Calculated properties

formula & symmetry & theory & volume [Å3/atom] & experiment \\
\hline
Cs$_{2}$TeI$_{2}$Cl$_{4}$ & #2 & r2SCAN+rVV10 & 36.4 & - \\
KSnBr$_{3}$ & #33 & r2SCAN+rVV10 & 34.1 & - \\
YAuSi & P63mc & GGA-PBE & 20.8 & volume = 20.03 Å³/atom (diffraction) \\
LaCdO$_{2}$I & #36 & vdW-DF3-opt2 & 24.3 & - \\
AgTaF$_{6}$ & #148 & r2SCAN meta-GGA & 13.5 & AgTaF6 (P42/mcm): volume = 14.98 Å³/atom (diffraction) \\
ZrGa$_{3}$ & #221 & r2SCAN meta-GGA & 17.1 & ZrGa3 (I4/mmm): volume = 17.21 Å³/atom (diffraction) \\
Li2TiN2 & P-3m1 & optB86b-vdW & 8.8 & - \\
Li$_{5}$Bi$_{6}$ & #71 & r2SCAN meta-GGA & 25.3 & - \\